First-principles data

## orthorhombic Cd2SnSeTe2 (Immm, #71)
PET-OMat-S (machine-learned potential) results
atomic volume: 28.3 Å³/atom

## monoclinic In2Ga3P4As (Cm, #8), at 6 GPa
SevenNet-0 (machine-learned potential) results
atomic volume: 21.6 Å³/atom

## tetragonal Sn3Zn3Se5Te (P4mm, #99)
PET-OMAD-S (machine-learned potential) results
atomic volume: 23.3 Å³/atom

## orthorhombic Zr2NbWS8 (Imm2, #44)
r²SCAN+D3(BJ) results
atomic volume: 20.6 Å³/atom

## monoclinic Ca2RuIrO6 (C2/m, #12)
DFT (r2SCAN) results
atomic volume: 11.3 Å³/atom

## cubic Kr (Im-3m, #229), at 1.5 GPa
rVV10 results
atomic volume: 36.5 Å³/atom

## orthorhombic PdSn
DFT (PBEsol) results
atomic volume: 19.0 Å³/atom
expt.: volume 18.74 Å³/atom (diffraction)

## monoclinic AlSI (P21/m, #11)
PBEsol+D3 results
remark: doubtful: it relaxed to a cell whose proportions differ from the given one's by over 8%
atomic volume: 27.6 Å³/atom

## PtNO2F6 (Cmmm), +0.8% uniaxial strain along [010]
rev-vdW-DF2 results
atomic volume: 12.9 Å³/atom

## Al5SiS4 (I4/m), at 8 GPa
PET-MAD-S 1.6 (machine-learned potential) results
atomic volume: 15.4 Å³/atom

## demicheleite-(I) (BiSI) (Pnma)
DFT (LDA) results
atomic volume: 28.6 Å³/atom
expt.: volume 29.62 Å³/atom (diffraction)

## rhombohedral Ge3Sc2Se3Te3 (R3m, #160)
rev-vdW-DF2 results
atomic volume: 26.1 Å³/atom

## trigonal Hf2VS2Se4 (P-3m1, #164), -1.6% uniaxial strain along [0001]
HSE06+D3(BJ) results
atomic volume: 21.1 Å³/atom

## orthorhombic Mn2Nb2Cr3Ru (Pmmm, #47)
DFT (PBEsol) results
remark: doubtful
atomic volume: 13.3 Å³/atom

## rhombohedral MnNi7 (R-3m, #166)
PET-OMat-S (machine-learned potential) results
atomic volume: 11.0 Å³/atom

## monoclinic Al7P2As3Sb2 (Cm, #8)
DFT (PBEsol) results
atomic volume: 23.8 Å³/atom

## MgBe3SeTe3 (R3m)
DFT (PBEsol) results
atomic volume: 23.2 Å³/atom

## tetragonal Zr4N5 (I4/m, #87), +0.8% biaxial strain in the (001) plane
DFT (r2SCAN) results
atomic volume: 13.2 Å³/atom

## tetragonal PtCu2Al (P4/mmm, #123)
MACE-MPA-0 (machine-learned potential) results
atomic volume: 13.3 Å³/atom

## monoclinic NbSn3S2Se6 (P2/m, #10), -1.5% uniaxial strain along [001]
rev-vdW-DF2 results
atomic volume: 24.7 Å³/atom

## monoclinic ZnCdHg3S2Te3 (Pm, #6), -0.5% biaxial strain in the (001) plane
DFT (PBEsol) results
atomic volume: 29.1 Å³/atom

## orthorhombic Ag2AsOF5 (Imm2, #44), +2% biaxial strain in the (001) plane
MS-PBEl results
atomic volume: 19.0 Å³/atom

## Rb3NiH6 (Fm-3m)
DFT (r2SCAN) results
atomic volume: 16.1 Å³/atom

## cubic SrNbF6 (Fm-3m, #225), -2.4% uniaxial strain along [110]
DFT (r2SCAN) results
atomic volume: 21.1 Å³/atom

## orthorhombic Hf2TiVO8 (Immm, #71)
DFT (r2SCAN) results
atomic volume: 11.3 Å³/atom

## As (Imma)
HSE06+D3(BJ) results
atomic volume: 19.8 Å³/atom
expt.: As (R-3m): volume 21.52 Å³/atom (299 K, diffraction)

## monoclinic ordered Hf2.5Zr0.5N (C2, #5)
SevenNet-0 (machine-learned potential) results
atomic volume: 17.7 Å³/atom

## LiCd2GaSe4 (I-42m)
DFT (PBEsol) results
atomic volume: 25.6 Å³/atom

## monoclinic Mg3Hg2ZnTe6 (Cm, #8)
DFT (r2SCAN) results
atomic volume: 33.4 Å³/atom

## rhombohedral Ta (R-3m, #166)
DFT (PBEsol) results
atomic volume: 18.2 Å³/atom
expt.: Ta (P-421m): volume 18.34 Å³/atom (diffraction)

## Zr2CoNi (Amm2)
PET-OMAD-S (machine-learned potential) results
atomic volume: 15.9 Å³/atom

## orthorhombic Co3NiCu2 (Amm2, #38)
DFT (PBEsol) results
atomic volume: 10.7 Å³/atom